DFT results

When an atomically thin sheet of SnPtS4 (C2/m) (1 layer thick) is calculated with PBE+D3(BJ), the conduction band minimum below the vacuum level is 4.88 eV. We ran AM05 on NbSiC2(11-20) (R3m) (9.6 Å slab) and found that its DOS within ~0.2 eV of EF is 0.331 states/eV per atom. When Cd3Zn3Se3Te2S (Cm) is calculated with PBEsol, the enthalpy of formation is -0.54 eV/atom. When Sc on the Ta site (ScTa) in TaSi3C4 (P3m1) (1/4 substitution) is calculated with PBE, the cell length a is 3.164 Å, the c-axis lattice parameter is 10.67 Å, the mean distance between the dopant and its 4 nearest neighbours is 2.146 Å and the atomic volume change ΔΩ/Ω0 is 0.593 %. We ran PBEsol on titania(B) (C2/m) and found that its average volume per atom is 11.8 Å3/atom. Experiment gives TiO2 (P42/mnm) a volume of 10.41 Å³/atom (diffraction). We ran PBEsol on PtPdSi(100) (I-4m2) (6.1 Å slab) and found that its avg. NN distance rNN is 2.402 Å, its film thickness t from the outermost nuclear positions is 3.990 Å and its closest atom–atom distance is 2.392 Å. We ran PBE on Ga2AlPAs2(100) (I-4m2) (5.9 Å slab) (remark: doubtful: it includes the strain energy of another functional's geometry) and found that its surface energy σ is 0.70 J m-2. When Pb4SnS3Te2(010) (I4mm) (6.2 Å slab) is calculated with PET-OMAD-S (machine-learned potential), the surface energy σ is 0.14 J m-2.